* infinite-layer YNiO2 (#123): optPBE-vdW atomic volume 11.7 Å3/atom
* C7F5N (#7): HSE06+D3 atomic volume 13.3 Å3/atom [experimental value: C7F5N (Cmce): volume 12.83 Å³/atom (diffraction)]
* SmOBr (R-3m): PBEsol atomic volume 22.0 Å3/atom [experimental value: SmOBr (P4/nmm): volume 20.50 Å³/atom (diffraction)]
* L10 CoPt (#123): PBEsol atomic volume 12.9 Å3/atom [experimental value: volume 13.34 Å³/atom (diffraction)]
* Au3Cd2AsO6 (C2/m): PBEsol atomic volume 14.0 Å3/atom
* SrZrTeO6 (#149): PBE0 atomic volume 14.9 Å3/atom
* Bi4Te4SeS (P2/m), -0.75% uniaxial strain along [010]: GFN1-xTB (tight binding) (remark: doubtful: it relaxed to a cell whose proportions differ from the given one's by over 8%) atomic volume 27.8 Å3/atom
* Ce2O2Cl5 (Cmmm), -0.75% biaxial strain in the (010) plane: r2SCAN atomic volume 26.8 Å3/atom
* Ti4Ru3Al (#47): PBEsol atomic volume 14.4 Å3/atom
* V3Ag (#221), 5 GPa: r2SCAN+rVV10 atomic volume 13.8 Å3/atom
* MgHg5Te6 (#156): PBEsol atomic volume 34.4 Å3/atom
* C15 NbCo2, +3% uniaxial strain parallel to [001]: LDA atomic volume 12.1 Å3/atom [experimental value: unstrained NbCo2 (Fd-3m): volume 12.95 Å³/atom (diffraction)]
* Fe2CoPd (#65), +1% equibiaxial strain in (001): PBEsol atomic volume 12.2 Å3/atom
* Ca2MgPd4Ga3 (P-4m2): PBEsol atomic volume 18.6 Å3/atom
* Ge3Sc2Se3Te3 (#160), 2 GPa: r2SCAN+rVV10 atomic volume 24.9 Å3/atom
* Zr3InN2 (P63/mmc), at 16 GPa: r2SCAN atomic volume 14.4 Å3/atom